PET-OMat-S (machine-learned potential) run on CsMg₄Bi₃ (space group P4/mmm) finished: elastic stiffness constant C44 = 8.05 GPa, Hill-averaged Poisson ratio = 0.268, v_L (polycrystal) = 2.560 km/s, v_t (polycrystal) = 1.441 km/s, Debye characteristic temperature from elastic data = 146.1 K
PBEsol run on Mn₄Fe₈CoNi (space group C2) (remark: doubtful) finished: DOS within ~0.4 eV of E_F = 1.302 states/eV per atom, spin polarization near E_F = 1.73 %, highest spin magnetic moment among all atomic sites = 1.548 μB
PBEsol run on PbHfS₃ (space group R3̄c) finished: mean atomic volume = 22.7 A^3/atom; vs experiment: PbHfS3 (Pnma): volume 23.40 Å³/atom (diffraction)
PBEsol+DMFT run on V₅Se₄ (space group I4/m) finished: largest persistent d-electron local moment in the paramagnet = 0.383 μB, max. d-shell μ_inst = 1.942 μB, mass enhancement m*/m = 1.420
LC-ωPBE run on alpha-SnS (space group Pnma), -0.8% biaxial strain in the (001) plane finished: calculated band gap = 5.31 eV; vs experiment: unstrained SnS (herzenbergite, Pnma): band gap 1.1 eV (indirect)
LAK run on SrHfP₂O₈ (space group P3̄m1) finished: formation enthalpy = -3.17 eV atom⁻¹
HSE06 run on Mo₂ZrS₄Te₂ (space group P3̄m1) (remark: doubtful: it includes the strain energy of another functional's geometry) finished: formation enthalpy = -0.75 eV atom⁻¹
WC run on Fe₂Co (space group P3̄m1), biaxially strained by +2.4% in the (0001) plane finished: orbital magnetic moment of the most magnetic element = 0.069 μB